First-principles data

compound	space group	case	measured	method	remark	result
Pt-Al-In compound PtAlIn	P4/nmm	+2.25% strain along [100], no Poisson relaxation	-	DFT-HSE06	-	calculated band gap 0.00 eV
C2H6Cl5SeTa	Cmc21	+2% biaxial strain in the (001) plane	-	r2SCAN+D3(BJ)	-	hole mass (harmonic mean over directions) 4.710 m_e; energy relative to the unstrained cell 0.763 meV/atom; mean in-plane stress, positive in tension 0.321 GPa
Lu-Ti-Ir compound LuTi2Ir2	I4/mmm	-	-	HSE12	-	volume 18.8 Å³ per atom
CrGeO3	Pmma	spins ferromagnetic	-	PBEsol+SOC	-	net moment 0.77 μB per atom
beryllium zinc telluride (BeZnTe2)	Pm	-	-	DFT-r2SCAN	-	volume 25.5 Å³ per atom
YGeTaO6	P312	-3% biaxial (0001) strain at constant perpendicular cell length	-	DFT-PBEsol	-	median energy of the optical transitions 9.006 eV; energy relative to the unstrained cell 35.04 meV/atom; mean in-plane stress, positive in tension -15.87 GPa
Au-Cu compound AuCu3	Pmm2	-	-	DFT (LDA)	-	reflectance at 589 nm 71.00 %; refractive index at 589 nm 1.482; extinction coefficient at 589 nm 3.779; refractive index at 193 nm 1.097; extinction coefficient at 193 nm 1.483
Sr-Mn-In compound SrMnIn3	Pm-3m	+1% uniaxial strain parallel to [001]	-	r2SCAN+rVV10	-	calculated band gap 0.00 eV
Zn2Cd6Se5Te3	P3m1	-	-	DFT-r2SCAN	-	mean electron mass 0.10 electron masses
zirconium molybdenum tungsten oxide (Zr2Mo3WO16)	P1	+1% biaxial (001) strain at constant perpendicular cell length	-	DFT-PBEsol	-	energy relative to the unstrained cell 1.593 meV/atom; mean in-plane stress, positive in tension 2.419 GPa
Ag-Pd-Zn compound AgPd2Zn	P4/mmm	initial structure: P4/mmm	-	DFT-HSE06	-	energy of formation -0.49 eV per atom
scandium copper oxide (ScCu3O6)	Cmmm	-1% uniaxial strain parallel to [010]	-	DFT-r2SCAN	-	lattice constant a 6.743 Å; lattice constant b 9.482 Å; lattice constant c 3.181 Å; density 5.414 g/cm³; mean distance to the nearest neighbour 1.892 Å; shortest distance from Cu to its first shell of neighbours 1.813 Å
In7GaTe3Se5	P3m1	-	-	MACE-MPA-0+D3(BJ) (machine-learned potential)	-	energy of formation -0.41 eV per atom
strontium aluminum niobate (Sr2AlNbO6)	C2/m	-	-	DFT-PBEsol	-	mean distance from the Al site to its 6 nearest neighbours 1.909 Å
SnCu2S2Te	Imm2	-	-	DFT-HSE06	-	calculated smallest direct gap 0.779 eV
CoNiAl2	Amm2	-	-	DFT-PBEsol	-	volume 12.1 Å³ per atom
cobalt silicide (Co3Si)	Pm-3m	-	-	DFT (LDA)	-	density of states within about 0.2 eV of the Fermi level 1.587 states/eV per atom; mean Fermi velocity 1.722 10⁵ m/s; spin polarisation near the Fermi level -32.96 %; largest spin moment on one atom 0.411 μB
Ga2InPAs2	P3m1	-1.5% biaxial strain in the (0001) plane	-	DFT-r2SCAN	-	calculated smallest direct gap 0.607 eV
Ti-Cu compound TiCu3	Pm-3m	-	-	HSE03	doubtful: the run may have ended in a false, metastable or unconverged electronic or spin state	density of states within about 0.2 eV of the Fermi level 0.869 states/eV per atom; spin polarisation near the Fermi level 51.04 %
Co3Ni2Cu2	R3m	at 3 GPa	-	MS-B86bl	-	net moment 0.93 μB per atom
MoSbF6	R-3	-	-	r2SCAN50	-	onset of strong absorption (10 per μm) 7.957 eV; reflectance at 589 nm 4.305 %; refractive index at 589 nm 1.524; extinction coefficient at 589 nm 0.000; refractive index at 193 nm 1.650; extinction coefficient at 193 nm 0.000
CdZrSi2O7	C2	-4.5% uniaxial strain along [100], other dimensions held	-	evGW@r2SCAN	-	calculated smallest direct gap 7.131 eV
Ni-Ag-Cu compound NiAgCu6	Pmm2	-	-	EAM (force field)	-	volume 12.7 Å³ per atom
In2C3N6	C2/m	-	-	DFT-HSE06	-	calculated band gap 2.41 eV
Pd-Co compound Pd6Co	C2/m	-	-	EAM (force field)	without LO-TO splitting	top optical phonon 213 cm⁻¹
GeSi3C3	R3m	P = 2.5 GPa	-	DFT-PBEsol	-	volume 11.8 Å³ per atom
C14H18Au2Cl4N2	C2/m	under biaxial strain of -0.75% in the (001) plane	unstrained C14H18Au2Cl4N2 (C2/m): volume = 11.88 Å³/atom (298 K, diffraction)	r2SCAN+D3(BJ)	-	volume 10.9 Å³ per atom
MnMg3N2O	P4/mmm	-	-	DFT-HSE06	-	net moment 0.63 μB per atom
BeZnSe2	Pmc21	-	-	rSCAN	-	hole mass (harmonic mean over directions) 0.443 m_e
C7H8N4S	P2_1	under biaxial strain of -1% in the (001) plane	unstrained C7H8N4S (P21): volume = 10.49 Å³/atom (296 K, diffraction)	r2SCAN+D3(BJ)	-	volume 9.8 Å³ per atom
strontium lanthanum zinc silicide (SrLaZn2Si2)	P-3m1	-	-	BLYP	-	volume 24.6 Å³ per atom
Ta-W-Cr compound TaW4Cr4	I4/mmm	under biaxial strain of -1% in the (001) plane	-	r2SCAN+SOC	-	density of states within about 0.2 eV of the Fermi level 0.487 states/eV per atom